- Mg<sub>2</sub>PtCu<sub>3</sub>(11-23) (R-3m, rhombohedral): r2SCAN WF 4.15 eV
- HfZrRu<sub>2</sub> (Fm-3m, cubic): r2SCAN shear modulus 99 GPa, Young's modulus of elasticity 256 GPa
- Ag2Mg7GeTe10 (P2): r2SCAN+rVV10 enthalpy of formation -0.69 eV atom⁻¹
- CdZn<sub>3</sub>O<sub>4</sub> (P6<sub>3</sub>mc, hexagonal): HSE06 calculated smallest direct band-gap energy E<sub>g</sub>,dir 1.98 eV, calculated energy gap including spin-orbit interaction 1.97 eV; vs measured: CdZn3O4 (alloy, P63mc): band gap = 2.46 eV (film, near-band-edge luminescence)
- V<sub>4</sub>W<sub>5</sub>S (Cmcm, orthorhombic): PBEsol enthalpy of formation -0.29 eV atom⁻¹
- BaLaPt<sub>50</sub> (R-3, rhombohedral): r2SCAN average volume per atom 15.9 Å3/atom
- CoCu2Ga7 (P4/mnc): r2SCAN enthalpy of formation -0.08 eV atom⁻¹
- NaLiAl<sub>2</sub>O<sub>4</sub> (P2/m, monoclinic): HSE06 calculated smallest direct band-gap energy E<sub>g</sub>,dir 7.55 eV
- Mo<sub>3</sub>Au<sub>2</sub>Si<sub>6</sub> (Immm, orthorhombic): r2SCAN compression modulus 182 GPa
- Ba2Y2O5 (C2/m): HSE06 calculated smallest direct band-gap energy E<sub>g</sub>,dir 4.52 eV
- NbIrTi₆Sr₁₆O₃₂ (P1̄): r2SCANh average volume per atom 13.7 Å3/atom
- Si<sub>11</sub>C<sub>13</sub> (P6<sub>3</sub>cm, hexagonal): r2SCAN electron effective mass m* 0.46 m_0
- Zr<sub>2</sub>Si<sub>2</sub>AsTe (P4/nmm, tetragonal): r2SCAN Wulff-shape surface energy Σγ_hkl A<sub>hkl</sub>/ΣA_hkl 0.67 J/m2, surface area fraction of the dominant form on the equilibrium crystal shape 60 %, Wulff shape flatness 3.29, elongation of the Wulff polyhedron 1, particle sphericity from the Wulff construction 0.73, 5 nm particle formation energy -0.703 eV atom⁻¹
- CdZn<sub>3</sub>Sn<sub>4</sub>N<sub>8</sub> (P-4, tetragonal): r2SCAN compression modulus 146 GPa
- Sn<sub>2</sub>GeO<sub>6</sub> (P321, trigonal): the study of doping limits (r2SCAN+rVV10, against HSE06's band edges) n-type doping limit below the CBM -2.03 eV, Fermi-level limit for hole doping, measured upward from the top of the valence band 1.33 eV
- LiNbO3-type zinc metagermanate (R3c, rhombohedral): r2SCAN high-frequency dielectric constant ε<sub>∞</sub> (r2SCAN) 4.29
- Ag<sub>3</sub>Mg<sub>2</sub>AsO<sub>6</sub> (C2/m, monoclinic): r2SCANh magnetic moment per atom 0.00 μB per atom
- Ba<sub>10</sub>V<sub>6</sub>O<sub>25</sub> (P-6, hexagonal): r2SCAN magnetic moment per atom 0.00 μB per atom
- CdAl<sub>3</sub>Sb<sub>3</sub>Se (R3m, rhombohedral), H<sub>i</sub> center: the study of a defect (r2SCAN, against HSE06's band edges) energy of formation of the defect with the Fermi energy at the gap centre, in the growth limit that favours it 1.39 eV
- strontium hexaaluminate (SrAl<sub>12</sub>O<sub>19</sub>): DD-r2SCANH with spin-orbit coupling offset of the lowest direct gap above the band gap computed with DD-r²SCANH 0.00 eV
- Sr<sub>3</sub>Al<sub>2</sub>P<sub>4</sub> (C2/c, monoclinic), vanadium dopant on an Al site: the study of a defect (r2SCAN, against HSE06's band edges) energy of formation of the defect with the Fermi energy at the gap centre, in the growth limit that favours it 0.70 eV
- CsCu<sub>3</sub>Co<sub>4</sub>Mn<sub>2</sub>O<sub>12</sub> (C2/m, monoclinic): r2SCAN+U compression modulus 91 GPa
- HgBe<sub>4</sub>Te<sub>5</sub> (I-4, tetragonal), H<sub>i</sub> center: r2SCAN+rVV10, against HSE06's band edges donor depth below E<sub>c</sub> 1.67 eV, acceptor level above the VBM 0.87 eV, deepest defect transition level, from the nearer of the VBM and CBM 0.87 eV, formation energy of interstitial H⁺ with the Fermi level at the valence band maximum 1.26 eV
- RePtAg (P4/nmm, tetragonal), no spin: r2SCAN theoretical density 17.38 g/cm³, cohesive energy of the solid 5.43 eV atom⁻¹, N(E<sub>F</sub>) 0.582 per eV per atom
- SbTe2 (C2/m): r2SCAN+D4 shear modulus 7 GPa, Young's modulus of elasticity 18 GPa
- K2La2Zr3O10 (P21/c): r2SCAN magnetic moment per atom 0.00 μB per atom
- Rh<sub>2</sub>TlAs<sub>2</sub> (P4/nmm, tetragonal): r2SCAN theoretical density 9.75 g/cm³, energy above the convex hull of competing phases 209 meV atom⁻¹, cohesive energy of the solid 3.97 eV atom⁻¹, N(E<sub>F</sub>) 0.57 per eV per atom
- Hf3In2B4 (C2/m): r2SCAN calculated band gap 0.00 eV
- NaGaTe₂ (I4̄2d, No. 122): r2SCAN+rVV10 average volume per atom 32.9 Å3/atom
- NiCu3 (Pm-3m), (111) surface: RPBE RPBE adsorption energy of H -0.32 eV
- Fe<sub>2</sub>RhBO<sub>6</sub> (P2<sub>1</sub>2<sub>1</sub>2<sub>1</sub>, orthorhombic): r2SCAN+U energy above the convex hull of competing phases 15 meV atom⁻¹
- LaHfTaO6 (Pna21): r2SCAN enthalpy of formation -3.62 eV atom⁻¹